DFT-r2SCAN predicts that rhombohedral BeCd3S2Se2 (R3m) has a volume of 24.1 Å³/atom.
optPBE-vdW gives rhombohedral VRh3 (R-3m) a volume of 13.8 Å³/atom. When VRh3 (Pm-3m) is measured, the volume is 13.66 Å³/atom (diffraction).
DFT-HSE06 gives BaPdBiO6 (P312) a volume of 16.1 Å³/atom.
DFT-HSE06 predicts that monoclinic GaAl6P3As4 (C2/m) has a volume of 17.3 Å³/atom.